DFT results

vanadium diiodide (VI2) [P-3m1, #164]
functional: PBE+D3(BJ)
remark: doubtful
CBM effective mass: 0.83 m_e

CdZn4Te5 [I-4m2, #119], biaxially strained by +1.5% in the (001) plane
functional: PBE
strain energy per atom: 2.131 meV per atom
mean in-plane stress (negative in compression): 0.793 GPa

Bi3Se2S [P-3m1, #164]
functional: SCAN
remark: doubtful
mean density of states in a window of roughly ±0.2 eV centred on E_F: 0.466 states/eV per atom

MgCdZnO3 [Imm2, #44], uniaxial strain ∥ [100]: +3%, transverse dimensions constant
functional: PBE
strain energy per atom: 6.144 meV per atom
uniaxial stress (tension positive): 4.952 GPa

Ba2MnHgS4 [P4/mmm, #123], [100], [001] shear strain component = +4.5%
functional: revPBE
theoretical band-gap energy: 0.00 eV

lanthanum lutetium oxide (LaLuO3) [R-3c, #167]
functional: MACE-MPA-0 (machine-learned potential)
remark: without LO-TO splitting
maximum zone-center phonon frequency (no LO-TO splitting): 633 cm⁻¹

RuMn3O8 [Pm, #6], -0.8% strain applied along the [100] axis
functional: PBE
remark: not the ground state; doubtful
cell parameter a: 4.697 Å
b-axis length: 2.904 Å
lattice constant c: 9.392 Å
ρ_calc: 5.105 g/cm³
average nearest-neighbor distance: 1.909 Å
shortest bond length from Ru to its first coordination sphere: 1.941 Å

CdGe2ZnSe4 [P4mm, #99], at p = 3 GPa
functional: LDA
mean density of states in a window of roughly ±0.4 eV centred on E_F: 0.321 states/eV per atom

rhombohedral molybdenum disulphide, (0001)-plane biaxial strain: +2.25%, cell clamped out of plane
functional: PBE+D3(BJ)
remark: without LO-TO splitting
maximum zone-center phonon frequency (no LO-TO splitting): 452 cm⁻¹
measured: unstrained MoS2 (P63/mmc): highest zone-centre phonon = 470 cm⁻¹ (300 K, infrared reflectivity)

Li5AsO [F-43m, #216]
functional: PBE
harmonic average of the effective mass of holes over crystal directions: 0.201 m_e

wurtzite beryllium oxide, -3% strain applied along the [0001] axis
functional: HSE06@PBE
theoretical minimum vertical band gap: 9.570 eV
measured: unstrained BeO (wurtzite, P63mc): band gap = 10.5 eV (approximate value)

Sc3InN4 [C2/m, #12], C2/m ordered phase, 42% dissimilar pairs
functional: PET-MAD-S 1.6 (machine-learned potential)
E_form: -1.64 eV per atom

Mn2RhNiAs2 [Pm, #6]
functional: PBE
cell parameter a: 6.298 Å
b-axis length: 3.648 Å
lattice constant c: 11.05 Å
cell angle beta (conventional cell): 90.50 °

AlB3N2Sb2 [P3m1, #156]
functional: rev-vdW-DF2
atomic volume: 14.6 A^3/atom

TiF2Cl2 [Cmmm, #65], biaxially strained by +0.5% in the (010) plane
functional: r2SCAN
remark: doubtful
harmonic average of the effective mass of holes over crystal directions: 1.532 m_e

Tl5VF8 [R-3m, #166]
functional: PBE+U
maximum spin magnetic moment on a single atom: 1.900 μ_B

SnSi3C2Ge2 [Pm, #6], at p = 20 GPa
functional: GFN1-xTB (tight binding)
atomic volume: 13.8 A^3/atom

SnGeSi2O8 [Imm2], -1% biaxial strain in the (010) plane
functional: PBEsol
atomic volume: 9.2 A^3/atom

MgZnAl4O8 [F-43m, #216], (001)-plane biaxial strain: +2.25%, cell clamped out of plane
functional: PBE
remark: doubtful
harmonic average of the effective mass of holes over crystal directions: 1.034 m_e

ZrWSi2 [Pmmm, #47], at p = 3 GPa
functional: LDA
mean density of states in a window of roughly ±0.2 eV centred on E_F: 0.546 states/eV per atom
mean magnitude of the group velocity on the Fermi surface: 5.520 10⁵ m/s

NbVN2 [Pmm2, #25], biaxially strained by +0.75% in the (001) plane
functional: PBEsol
cell parameter a: 2.770 Å
b-axis length: 2.860 Å
lattice constant c: 4.873 Å
ρ_calc: 7.393 g/cm³
average nearest-neighbor distance: 2.121 Å
shortest bond length from N to its first coordination sphere: 2.092 Å

monoclinic MnSb2S4 [C2/m], -1.5% biaxial strain in the (001) plane
functional: rev-vdW-DF2
maximum spin magnetic moment on a single atom: 4.175 μ_B
strain energy per atom: 2.876 meV per atom
mean in-plane stress (negative in compression): -1.305 GPa

Na2FI [R-3m, #166]
functional: PET-MAD-S 1.6 (machine-learned potential)
atomic volume: 21.9 A^3/atom

Y2PdZnSn4 [P4/mmm, #123]
functional: PET-OMat-S (machine-learned potential)
E_form: -0.55 eV per atom